DFT results

compound & symmetry & case & functional & remark & result & lab value \\
\hline
lithium silver titanium sulfide (Li$_2$Ag$_2$TiS$_4$) & I$\bar{4}$2m, tetragonal & - & PBEsol & - & K$_0$ 34 GPa & - \\
rhenium oxide (ReO$_3$) & P4/mmm, tetragonal & - & PET-OMat-S (machine-learned potential) & - & energy difference ΔE with respect to the Pm$\bar{3}$m phase -0.67 meV atom⁻¹ & - \\
NbCo2Zn & Fm-3m & +2.4% biaxial strain in the (001) plane & optB88-vdW & - & total magnetic moment per atom 0.20 μB per atom & - \\
Mg-La-Y compound Mg$_4$LaY & F$\bar{4}$3m, cubic & - & mBEEF & - & DOS within ~0.2 eV of E$_F$ 0.859 states/eV per atom & - \\
Sn2Si3C4Ge & P3m1 & -0.5% uniaxial strain along [11-20] & r2SCAN & - & softest optical mode frequency at q = 0 (negative if unstable) 72.53 1/cm & - \\
SrMgPdSi2 & I-4m2 & - & r²SCAN+D3(BJ)-ATM & - & formation energy per atom -0.60 eV/atom & - \\
ScCu4Ga & F-43m & - & HSE12s & - & aggregate compressional wave velocity V$_P$ 5.072 km/s; transverse sound velocity v$_t$ of the polycrystalline aggregate 2.814 km/s; Debye temperature from elastic wave velocities 386.5 K & - \\
AgYSSe & Cmm2, orthorhombic & - & PBEsol & - & average volume per atom 22.2 Å³ per atom & - \\
V-Ni-Pd compound V$_8$Ni$_3$Pd & C2/m, monoclinic & - & PBEsol & - & formation energy per atom -0.15 eV/atom & - \\
cesium sodium sulfide (Cs$_3$NaS) & Pm$\bar{3}$m, cubic & - & r2SCAN & - & m$_e$* 0.32 m₀ & - \\
Mg2Hg3SeTe4 & R3m & - & vdW-DF-cx & - & average volume per atom 32.8 Å³ per atom & - \\
SiSe$_2$ & P3$_2$21, trigonal & - & r2SCAN & - & static k value 9.4 & - \\
potassium yttrium sulfide (KYS$_2$) & P$\bar{3}$m1, trigonal & - & HSE06 & - & average volume per atom 26.2 Å³ per atom & KYS2 (R-3m): volume 25.54 Å³/atom (293 K, diffraction) \\
tetragonal KN$_3$ & - & - & r2SCAN & without LO-TO splitting & ω$_{max}$(Γ) 2108 1/cm & highest zone-centre phonon 2002 cm⁻¹ (infrared) \\
Hf-Ta-W compound HfTa$_2$W$_3$ & Amm2, orthorhombic & - & AM05 & - & DOS within ~0.2 eV of E$_F$ 0.889 states/eV per atom & - \\
Ag2CuSbTe4 & I-42m & - & r2SCAN & - & softest optical mode frequency at q = 0 (negative if unstable) 36.89 1/cm & - \\
cesium lead indium chloride (CsPbInCl$_6$) & P312, trigonal & - & AM05 & - & softest optical mode frequency at q = 0 (negative if unstable) 13.37 1/cm & - \\
AuSbS$_2$ & Pnma, orthorhombic & - & r²SCAN+D3(BJ) & - & orientationally averaged effective hole mass (harmonic average) 0.650 m₀ & - \\
ordered In$_{0.875}$Al$_{0.125}$P & R3m, rhombohedral & - & PET-MAD-S 1.6+D3(BJ) (machine-learned potential) & - & C$_{44}$ 27.24 GPa; isotropic Poisson ratio (VRH) 0.301; estimated Vickers hardness (empirical correlation) 4.734 GPa; aggregate compressional wave velocity V$_P$ 4.932 km/s; transverse sound velocity v$_t$ of the polycrystalline aggregate 2.629 km/s; Debye temperature from elastic wave velocities 300.4 K & - \\
4H-SnS$_2$ & - & - & LDA & - & average volume per atom 21.7 Å³ per atom & - \\
ordered Mg$_{0.25}$Cd$_{0.75}$Se$_{0.25}$Te$_{0.75}$ & Pm, monoclinic & - & PBEsol & - & formation energy per atom -0.54 eV/atom & - \\
magnesium chromium oxide (MgCrO$_4$) & I4$_1$/amd, tetragonal & - & r2SCAN & - & m$_e$* 1.55 m₀ & - \\
In4N3Sb & P3m1 & - & HSEsol+SOC & - & average volume per atom 19.1 Å³ per atom & - \\
cadmium mercury zinc sulfide (CdHg$_2$Zn$_3$S$_6$) & P3m1, trigonal & - & Stillinger-Weber (force field) & - & average volume per atom 22.3 Å³ per atom & - \\